DFT results

1. SnSi4C2Ge3 in #8: PBEsol formation energy 0.22 eV per atom
2. CdInGaSe4 in #82: MACE-MPA-0+D3(BJ) (machine-learned potential) formation energy -0.61 eV per atom
3. Al5InN6 in C2/m: PET-MAD-S 1.6 (machine-learned potential) formation energy -1.11 eV per atom
4. Ba2SrCaZr4O12 in #139: PBEsol (remark: doubtful: it includes the strain energy of another functional's geometry) formation energy -3.44 eV per atom
5. spinel CdAl2S4 in Fd-3m: PET-MAD-S 1.6 (machine-learned potential) formation energy -1.17 eV per atom
6. In2Ga2SbP3 in #35: LDA formation energy -0.19 eV per atom
7. SnHfPtSe6, isolated sheet: MACE-MPA-0 (machine-learned potential) formation energy -0.65 eV per atom
8. In2AlGaS6 in #146: PBE+D3 formation energy -0.76 eV per atom
9. SnGeSb4Te4Se4, sheet: r2SCAN (remark: doubtful: it includes the strain energy of another functional's geometry) formation energy -0.17 eV per atom
10. HfSeTe in #156, isolated sheet, 1L: PBE+D3(BJ) formation energy -0.95 eV per atom
11. TiMo in #65: LDA formation energy -0.11 eV per atom
12. MoSeTe in #186: PET-OMAD-S (machine-learned potential) (remark: doubtful: it includes the strain energy of another functional's geometry) formation energy -0.46 eV per atom
13. Ca2PI in #166: PET-MAD-S 1.6 (machine-learned potential) formation energy -1.70 eV per atom
14. PtHgIn in #131: PBEsol formation energy -0.22 eV per atom
15. GaAl2P3 in #156: PBEsol formation energy -0.52 eV per atom
16. Na2PdF4 in #14: r2SCAN formation energy -2.33 eV per atom
17. Y2ScAlN4 in R-3m: SevenNet-0 (machine-learned potential) formation energy -1.54 eV per atom
18. B1 tantalum carbide: PET-OMAD-S (machine-learned potential) formation energy -0.69 eV per atom [experiment: formation enthalpy -144.1 kJ/mol (compiled thermochemical value)]
19. PbCd5S5Te in Cm: PBEsol formation energy -0.50 eV per atom
20. NbPSe in #71: PBE (remark: doubtful: it includes the strain energy of another functional's geometry) formation energy -0.72 eV per atom
21. wurtzite SiGe: PBE formation energy 0.04 eV per atom
22. Si2GeSn in R3m: revPBE (remark: doubtful: it includes the strain energy of another functional's geometry) formation energy 0.13 eV per atom
23. SiSn in #8: AM05 (remark: doubtful: it includes the strain energy of another functional's geometry) formation energy 0.13 eV per atom
24. VCoSi in #62: r2SCAN formation energy -0.55 eV per atom
25. Hf2CN in #164: PBEsol formation energy -1.31 eV per atom
26. Al5SbPAs3 in #8: PET-MAD-S 1.6 (machine-learned potential) formation energy -0.54 eV per atom
27. Bi3SbSeTe5 in #8: r²SCAN+rVV10 formation energy -0.25 eV per atom
28. HfZrTiSe6 in #146: MACE-MPA-0 (machine-learned potential) (remark: doubtful: it includes the strain energy of another functional's geometry) formation energy -1.23 eV per atom
29. SnSiGe2 in #6: PBEsol formation energy 0.07 eV per atom
30. PtSeTe in #156: LDA (remark: doubtful: it includes the strain energy of another functional's geometry) formation energy -0.41 eV per atom
31. A15 triniobium tin in #223: PBE formation energy -0.18 eV per atom [experiment: NbSn0.3333 (alloy, Pm-3n): formation enthalpy -21.59 kJ/mol (298 K, Knudsen effusion mass spectrometry at high temperature)]
32. InGa3Al2As6 in #6: revPBE+D3(BJ) (remark: doubtful: it includes the strain energy of another functional's geometry) formation energy -0.28 eV per atom